DFT results

compound	symmetry	system	method	remark	result	observed
CuSeS	Pca2<sub>1</sub>, #29	+3% biaxial strain in the (001) plane	DFT (PBE)	-	electronic density of states near the Fermi level (within about 0.4 eV) 0.582 states/eV per atom; E(ε) − E(0) 8.261 meV/atom; ⟨σ<sub>∥</sub>⟩ (tension positive) 2.037 GPa	-
WMoGe<sub>2</sub>Si<sub>2</sub>	C2/m, #12	-	DFT (PBE)	-	electronic density of states near the Fermi level (within about 0.2 eV) 0.135 states/eV per atom	-
MoSiC<sub>2</sub>	P3m1, #156	P3m1 order with 12% unlike pairs	revPBE	-	electronic density of states near the Fermi level (within about 0.4 eV) 0.408 states/eV per atom	-
ScGeSe<sub>2</sub>I	I-4m2, #119	-	DFT (PBEsol)	-	bulk modulus 44 GPa	-
Hf<sub>2</sub>CS<sub>2</sub>	I4/mmm, #139	-	DFT (LDA)	doubtful	electronic density of states near the Fermi level (within about 0.2 eV) 0.088 states/eV per atom	-
Sn<sub>2</sub>AsF	Pmn2<sub>1</sub>, #31	-	rev-vdW-DF2	-	cell volume per atom 25.4 A^3/atom	-
SnGeS2	Pmn21	at 4 GPa	GW (G0W0 from PBE)	-	theoretical E<sub>g</sub> 0.92 eV	-
WMoSe<sub>4</sub>	-	ultrathin sheet, +2% biaxial strain in its plane	GFN1-xTB (tight binding)	-	E(ε) − E(0) 8.289 meV/atom; average in-plane stress σ<sub>2D</sub> (+ tensile, − compressive) 2.017 N/m	-
Ge<sub>2</sub>Si<sub>3</sub>C<sub>5</sub>	R3m, #160	-	DFT (PBEsol)	-	a-axis length 3.139 Å; lattice parameter c 40.00 Å; volumetric mass density 4.227 g cm⁻³; mean nearest-neighbor separation 1.793 Å	-
NbSiC<sub>2</sub>	P6<sub>3</sub>mc, #186	-	PET-OMAD-S (machine-learned potential)	-	heat of formation 0.12 eV atom⁻¹	-
alpha-lead monoxide	P4/nmm, #129	-1% biaxial strain in the (001) plane	DFT (LDA)	without LO-TO splitting	ω<sub>max</sub>(Γ) 449 1/cm	-
copper(II) oxide (CuO)	Fm-3m, #225	at 16 GPa	DFT (PBE)	-	cell volume per atom 8.9 A^3/atom	CuO (C2/c) at ambient pressure: volume 10.13 Å³/atom (diffraction)